Computed values

We ran PBEsol on FeCoPtNi (Pmmm) (sheared by +3% between the [010] and [100] axes) and found that its net spin moment is 1.4 μB/atom. When unstrained Fe0.25Co0.25Ni0.25Pt0.25 (alloy, Fm-3m) is measured, the saturation moment per atom is 1.464 μB (magnetization isotherm at 50 K). When SnSi$_{4}$C$_{5}$ (R3m) (+1.6% strain along the [0001] axis, no transverse cell relaxation) is calculated with GFN1-xTB (tight binding), the effective mass of electrons is 0.63 m₀. We ran LDA on ZrSnAs2I2 (P2/m) (+3% biaxial strain in the (100) plane, other dimensions held) and found that its average DOS within approximately ±0.2 eV of the Fermi level is 0.617 states/eV per atom. We ran rev-vdW-DF2 on Sn$_{2}$Ge$_{3}$Si$_{3}$ (P3m1) (external pressure of 8 GPa) and found that its average volume per atom is 23 Å3/atom. We ran PET-OMAD-S (machine-learned potential) on KHgSb (P6$_{3}$/mmc) (-4.5% strain along the [1-100] axis, no transverse cell relaxation) and found that its energy difference ΔE with respect to the unstrained lattice is 17.63 meV atom⁻¹ and its axial stress under uniaxial loading (tensile positive) is -3.827 GPa. We ran EAM (force field) on Co$_{3}$Ni$_{4}$Cu$_{3}$ (P3m1) (under biaxial strain of -2% in the (0001) plane) and found that its average volume per atom is 11 Å3/atom. When YInN$_{2}$ (P4/mmm) (-1% [110] uniaxial strain) is calculated with PBE, the energy difference ΔE with respect to the unstrained lattice is 1.093 meV atom⁻¹ and the axial stress under uniaxial loading (tensile positive) is -2.350 GPa. When a 2D sheet of BiSbTe$_{3}$ is calculated with PBEsol, the average in-plane Young's modulus Y$_{2D}$ is 54.69 N/m. When MgGeN$_{2}$ (P3m1) (under biaxial strain of +0.8% in the (0001) plane) is calculated with PBE+D3 (remark: doubtful: the gap is so narrow that the bands may be crossed or inverted), the calculated minimum direct band gap is 0.111 eV. Experimentally, MgGeN2 (Pna21) has a band gap of 4.28 eV (film, optical transmittance). When α-Ti (P6$_{3}$/mmc) (external pressure of 16 GPa) is calculated with PBEsol, the average DOS within approximately ±0.2 eV of the Fermi level is 0.974 states/eV per atom, the average electron speed at the Fermi level is 2.930 10⁵ m/s, the direction-averaged Drude plasma frequency is 4.359 eV, the Drude ħω_p (ab-plane component) is 4.277 eV, the intraband plasma energy for polarisation parallel to the c axis is 4.519 eV and the direction-averaged resistivity scaling figure of merit (ρ$_{0λ}$) is 10.26 10⁻¹⁶ Ω m². Experimentally, Ti (P63/mmc) at ambient pressure has a plasma energy of 2.52 eV (Drude fit by eye to infrared optical constants). When AuO$_{2}$ (Fmmm) (under biaxial strain of +1.5% in the (001) plane) is calculated with LAK, the average DOS within approximately ±0.2 eV of the Fermi level is 0.783 states/eV per atom and the average electron speed at the Fermi level is 2.507 10⁵ m/s. When TiTaNb5N7 (I4mm) (+1.2% shear strain between [001] and [100]) is calculated with PBE, the average DOS within approximately ±0.4 eV of the Fermi level is 0.452 states/eV per atom, the energy difference ΔE with respect to the unstrained lattice is 0.388 meV atom⁻¹ and the τ$_{shear}$ is 0.999 GPa. When MoCo$_{3}$Si$_{8}$ (Cmmm) is calculated with SevenNet-0 (machine-learned potential) (remark: doubtful: it relaxed to a cell whose proportions differ from the given one's by over 8%; without LO-TO splitting), the ω$_{max}$(Γ) is 370 cm-1. When a 2D sheet of Ti$_{2}$Cl$_{3}$Br$_{3}$ is calculated with PBE, the unit-cell parameter a is 6.350 angstrom, the avg. NN distance r$_{NN}$ is 2.491 angstrom and the geometric thickness (center to center of the outermost atoms) is 2.901 angstrom. We ran PBE on HfTi2N3 (I4/mmm) (+1.5% biaxial strain in the (001) plane) and found that its unit-cell parameter a is 3.138 angstrom, its c-axis length is 13.04 angstrom, its theoretical density is 8.182 g cm⁻³, its avg. NN distance r$_{NN}$ is 2.105 angstrom, its shortest bond length from Hf to its first coordination sphere is 2.194 angstrom and its longest Hf–X distance (X = first-shell neighbor) is 2.219 angstrom. We ran PBE+D3(BJ) on MoSSe (P3m1) and found that its unit-cell parameter a is 3.212 angstrom, its c-axis length is 24.82 angstrom, its theoretical density is 6.201 g cm⁻³ and its avg. NN distance r$_{NN}$ is 2.454 angstrom. In experiments on MoSSe (P3m1), a = 3.25 Å (film, 1 layer, 13 K, STM height profile). We ran PBEsol on Rh$_{2}$O$_{3}$ (R-3c) (under biaxial strain of +1.5% in the (10-10) plane) and found that its average volume per atom is 11 Å3/atom. We ran PBEsol+D3 on MgCdIn$_{4}$O$_{8}$ (F-43m) (in the MgCdGa$_{4}$O$_{8}$ lattice) and found that its calculated energy band gap is 2.1 eV. We ran PET-OMat-S (machine-learned potential) on Ce$_{2}$FeAlO$_{6}$ (P4/mmm) and found that its modulus of rigidity (Hill average) is 90.44 GPa, its modulus of elasticity (Hill average) is 212.8 GPa, its elastic tensor component C$_{11}$ is 227.6 GPa, its elastic tensor component C$_{12}$ is 45.40 GPa, its elastic tensor component C$_{13}$ is 50.20 GPa and its elastic tensor component C$_{33}$ is 239.3 GPa. When wurtzite InN (under biaxial strain of +3% in the (0001) plane) is calculated with PBE0 (remark: doubtful: it includes the strain energy of another functional's geometry), the energy difference ΔE with respect to the unstrained lattice is 19.17 meV atom⁻¹. We ran PBEsol on Rb2LiOs2O6 (R-3) and found that its net spin moment is 0.1 μB/atom. When a 2D sheet of InGaS$_{2}$ (uniaxially strained in-plane by +3%, normal to a shortest lattice vector, remaining dimensions unchanged) is calculated with PBE0@PBE, the calculated minimum direct band gap is 3.328 eV. When CsKNiF$_{6}$ (F-43m) is calculated with MACE-MPA-0 (machine-learned potential), the lowest zone-centre optic mode frequency (negative when imaginary) is 41.95 cm-1. When Pb2HfTiO6 (Pmm2) is calculated with PBEsol (remark: doubtful), the average distance from the Hf site to its 6 nearest neighbors is 2.066 angstrom. We ran r2SCAN on ScPb$_{2}$TaO$_{6}$ (Pmm2) (remark: doubtful) and found that its directional harmonic mean hole mass ⟨1/m$_{h}$*⟩⁻¹ is 0.587 m₀. We ran PBEsol on Hf3Al3C5 (P63/mmc) and found that its unit-cell parameter a is 3.308 angstrom, its c-axis length is 27.26 angstrom, its theoretical density is 8.700 g cm⁻³ and its avg. NN distance r$_{NN}$ is 2.121 angstrom. When cubic PbTiO$_{3}$ is calculated with PBE, the unit-cell parameter a is 3.969 angstrom, the theoretical density is 8.051 g cm⁻³, the avg. NN distance r$_{NN}$ is 2.149 angstrom, the shortest bond length from Pb to its first coordination sphere is 2.806 angstrom and the longest Pb–X distance (X = first-shell neighbor) is 2.806 angstrom. In experiments on it, a = 3.964 Å (cubic perovskite, cubic phase). In experiments on PbTiO3 (P4mm), the density is 7.96 g/cm³. We ran MACE-MPA-0 (machine-learned potential) on Cd$_{2}$SeTe (P3m1) and found that its average volume per atom is 34 Å3/atom. We ran SevenNet-0 (machine-learned potential) on Sr2ZrHfO6 (P4mm) and found that its modulus of rigidity (Hill average) is 70.49 GPa, its modulus of elasticity (Hill average) is 182.6 GPa, its elastic tensor component C$_{11}$ is 307.6 GPa, its elastic tensor component C$_{12}$ is 85.10 GPa, its elastic tensor component C$_{13}$ is 85.45 GPa and its elastic tensor component C$_{33}$ is 225.1 GPa. We ran MACE-MPA-0 (machine-learned potential) on HfTi3N4 (Cmmm) and found that its average volume per atom is 10 Å3/atom. We ran PET-OMat-S (machine-learned potential) on YScInN3 (Cm) and found that its compression modulus is 160 GPa. We ran SevenNet-0 (machine-learned potential) on Zn$_{2}$Hg$_{2}$SeTe$_{3}$ (Pmm2) and found that its compression modulus is 41 GPa.